* hexagonal RbAlPH (space group P6_3mc, hexagonal), (11-20) face, d_slab = 4.0 Å: HSE06 calculated band-gap energy 3.1 eV
* tetragonal Rb4SSe (space group P4/mmm, tetragonal), (101) face, d_slab = 18.0 Å: HISS calculated band-gap energy 2.9 eV
* orthorhombic SnGe2 (space group Imma, orthorhombic): r2SCAN+rVV10 calculated band-gap energy 0.0 eV
* MoB-type tungsten monoboride, (100) face, d_slab = 4.7 Å: r2SCAN calculated band-gap energy 0.0 eV [lab value: bulk WB (I41/amd): band gap = 0 eV (a metal, no gap)]
* tetragonal RhPdZnGa (space group P4mm, tetragonal), (110) face, d_slab = 12.9 Å: r2SCAN+rVV10 calculated band-gap energy 0.0 eV
* trigonal ThCu2P2 (space group P-3m1, trigonal): HSE06 calculated band-gap energy 0.6 eV
* tetragonal Cd2Sn2Se3Te (space group P4mm, tetragonal): r2SCAN calculated band-gap energy 0.0 eV
* PdSe (palladium(II) selenide), (11-20) film, roughly 11 Å in thickness, outermost Se sites occupied by S: HSE06 calculated band-gap energy 0.0 eV